{"compound": "intermetallic Gd₂GaAl₃", "space_group": "#166", "method": "r²SCAN", "mass density [g/cm3]": 6.38, "formation energy ΔEcp relative to the most competing phases [meV/atom]": 22, "cohesive energy per atom [eV/atom]": 4.20, "total DOS at the Fermi energy [per eV per atom]": 0.36}
{"compound": "La₂O₂S", "space_group": "#139", "method": "GGA-PBE", "V/N [Å3/atom]": 20.0, "measured": "La2O2S (P-3m1): volume 19.70 Å³/atom (diffraction)"}
{"compound": "lithium lanthanum telluride LiLaTe₂", "space_group": "#62", "method": "GGA-PBE", "mass density [g/cm3]": 5.34, "formation energy ΔEcp relative to the most competing phases [meV/atom]": 21, "cohesive energy per atom [eV/atom]": 4.05}
{"compound": "zinc gallium hafnium nitride ZnGaHfN₃", "space_group": "#160", "method": "r²SCAN", "E_form [eV/atom]": -0.99}